DFT results

CsAc2CuSeS3 in Cmcm was studied in r2SCAN meta-GGA, where its V/N equals 30 Å³ per atom. LuHfO$_3$F in #2 was studied in r2SCAN meta-GGA, where its V/N equals 12 Å³ per atom. Within GGA-PBEsol, LuMg$_2$Ni in #225 is found to have a V/N of 18 Å³ per atom. Tl$_2$Hg$_3$SeS$_3$ in #9 was studied in r²SCAN+rVV10, where its V/N equals 26 Å³ per atom. Within r²SCAN+rVV10, BaAu$_2$GeSe$_4$ in #114 is found to have a V/N of 27 Å³ per atom. Ba3CaTi4O12 in Cm was studied in r2SCAN meta-GGA, where its V/N equals 13 Å³ per atom. NbO$_2$ in #141 was studied in r2SCAN meta-GGA, where its V/N equals 12 Å³ per atom. In the lab, NbO2 (I41/a) shows a volume of 11.72 Å³/atom (diffraction). Within GGA-PBEsol, Th3Al3Si in Imm2 is found to have a V/N of 24 Å³ per atom. high-temperature BaGeO$_3$ was studied in r²SCAN+rVV10, where its V/N equals 17 Å³ per atom. CoCu₂SiS₄ in I-42m was studied in r2SCAN meta-GGA, where its V/N equals 18 Å³ per atom. As measured, it has a volume of 17.87 Å³/atom (diffraction). Within r2SCAN meta-GGA, LuYSc$_2$O$_6$ in #31 is found to have a V/N of 12 Å³ per atom. Within r2SCAN meta-GGA, TiO(SeO$_4$) in #14 is found to have a V/N of 13 Å³ per atom. Within r2SCAN meta-GGA, LiB$_6$C in #38 is found to have a V/N of 7 Å³ per atom. Within r2SCAN meta-GGA, TlBa2TeO6 in R-3 is found to have a V/N of 16 Å³ per atom. BaAuTeF in Cmme was studied in r²SCAN+rVV10, where its V/N equals 26 Å³ per atom. Ta$_3$NiH$_4$ in #123 was studied in r2SCAN meta-GGA, where its V/N equals 9 Å³ per atom. Within GGA-PBEsol, Rb$_4$AgPbBi$_2$ in #28 is found to have a V/N of 41 Å³ per atom. Within r2SCAN meta-GGA, Cs$_{14}$Zr$_7$AsF$_{39}$ in #143 is found to have a V/N of 21 Å³ per atom. LiMg$_2$Ga$_2$ in #83 was studied in r2SCAN meta-GGA, where its V/N equals 18 Å³ per atom. Within r²SCAN+U, Li$_2$CrF$_4$ in #12 is found to have a V/N of 11 Å³ per atom. Within GGA-PBE, NaCu$_2$P$_2$ in #139 is found to have a V/N of 15 Å³ per atom. Within rev-vdW-DF2, β-CaGe$_2$ is found to have a V/N of 23 Å³ per atom. Li$_2$BaGe in #59 was studied in r2SCAN meta-GGA, where its V/N equals 25 Å³ per atom. LiZn2Ge in Fm-3m was studied in r2SCAN meta-GGA, where its V/N equals 15 Å³ per atom.